{"formula": "trigonal Ga2AlN3", "sg": "P3m1", "case": "at a pressure of 6 GPa", "xc": "PBEsol+D3", "calculated band gap [eV]": 2.62, "observed": "Ga2AlN3 (alloy, P63mc): band gap 4.09 eV (film, photoluminescence peak)"}
{"formula": "orthorhombic AlB3N4", "sg": "Imm2", "xc": "SevenNet-l3i5 (machine-learned potential)", "remark": "doubtful: it includes the strain energy of another functional's geometry", "formation energy [eV/atom]": -0.85}